When Co₂Fe₉Mn₃Ni (space group Cm, no. 8) is calculated with PBEsol (remark: doubtful), the density of states within about 0.4 eV of the Fermi level is 1.468 states/eV per atom, the spin polarisation near the Fermi level is 1.63 % and the largest spin moment on one atom is 1.291 μB.

When Ba₂CoCuN₂ (space group Pmmm, no. 47) is calculated with LDA, the density of states within about 0.4 eV of the Fermi level is 0.660 states/eV per atom and the largest spin moment on one atom is 0.689 μB.

When Zr4S2Se5Te (space group P3m1) (+1.5% biaxial strain in the (0001) plane, other dimensions held) is calculated with MS-B86bl (remark: doubtful), the density of states within about 0.4 eV of the Fermi level is 0.231 states/eV per atom.

We ran PBEsol on SrCu2O3 (space group Pmmn) (+1.6% biaxial strain in the (010) plane) and found that its density of states within about 0.4 eV of the Fermi level is 0.303 states/eV per atom, its energy relative to the unstrained cell is 2.968 meV/atom and its mean in-plane stress, positive in tension is 2.418 GPa.

When Al₂CuGaV₂ (space group I4/mmm, no. 139) is calculated with PBEsol, the density of states within about 0.4 eV of the Fermi level is 0.567 states/eV per atom.

We ran r²SCAN on Cu8In2SnPbSb4 (space group Cmmm) (on the lattice of Au8In2SnPbSb4) and found that its density of states within about 0.4 eV of the Fermi level is 0.515 states/eV per atom.

We ran MS1 on Sb₂U (space group P4/nmm, no. 129) (uniaxial strain ε = +1.5% along [100]) (remark: doubtful: the cells may be in different spin or electronic states, so their differences needn't come from the stated change) and found that its density of states within about 0.4 eV of the Fermi level is 1.364 states/eV per atom, its largest spin moment on one atom is 1.983 μB, its energy relative to the unstrained cell is -13.70 meV/atom and its uniaxial stress, positive in tension is -0.837 GPa. In the lab, unstrained Sb2U (P4/nmm) shows an ordered moment of 1.9 μB (single crystal, for U, elastic neutron scattering).

When Mo₃NbSe₆Te₂ (space group P3m1, no. 156) is calculated with LDA (remark: doubtful: the average over energy may be far from the value at the Fermi level itself, and can even change the other way), the density of states within about 0.4 eV of the Fermi level is 0.247 states/eV per atom.

We ran r²SCAN on Au₄PdY (space group Cmcm, no. 63) and found that its density of states within about 0.4 eV of the Fermi level is 0.319 states/eV per atom and its energy relative to the R3m structure is 11.65 meV/atom.

When Hg₂Pb₂Se₅Sn (space group R3m, no. 160) is calculated with vdW-DF2, the density of states within about 0.4 eV of the Fermi level is 0.227 states/eV per atom.

When AuCo₂CuN (space group P4/mmm, no. 123) is calculated with PBEsol (remark: not the ground state), the density of states within about 0.4 eV of the Fermi level is 1.218 states/eV per atom, the largest spin moment on one atom is 0.514 μB and the orbital moment of the most magnetic element is 0.047 μB.

When Mo₃Se₄Te₄V (space group Pm, no. 6) (uniaxial strain ε = -3% along [010]) is calculated with rev-vdW-DF2, the density of states within about 0.4 eV of the Fermi level is 0.416 states/eV per atom, the energy relative to the unstrained cell is 7.262 meV/atom and the uniaxial stress, positive in tension is -3.491 GPa.

When Se₂Te₆TiZr₃ (space group P2/m, no. 10) is calculated with LDA, the density of states within about 0.4 eV of the Fermi level is 0.374 states/eV per atom.

We ran r2SCAN+rVV10 on ZrW4Se10 (space group P-3m1) and found that its density of states within about 0.4 eV of the Fermi level is 0.413 states/eV per atom.

When Au₆Bi₃SbSn₂ (space group Amm2, no. 38) (uniaxially strained by +1.6% along [001], zero transverse strain) is calculated with PBEsol, the density of states within about 0.4 eV of the Fermi level is 0.434 states/eV per atom, the energy relative to the unstrained cell is 2.905 meV/atom and the uniaxial stress, positive in tension is 2.293 GPa.

We ran optB86b-vdW on FePd₂Pt (space group P3m1, no. 156) (spin arrangement: tetrahedral) and found that its density of states within about 0.4 eV of the Fermi level is 1.213 states/eV per atom, its largest spin moment on one atom is 2.837 μB and its energy relative to the parallel start is 205.6 meV per Fe atom.